Simulation summary

rock-salt TaC (space group Fm-3m)
functional: GGA-PBE
volume: 11 Å3/atom
observed: volume 11.04 Å³/atom (diffraction)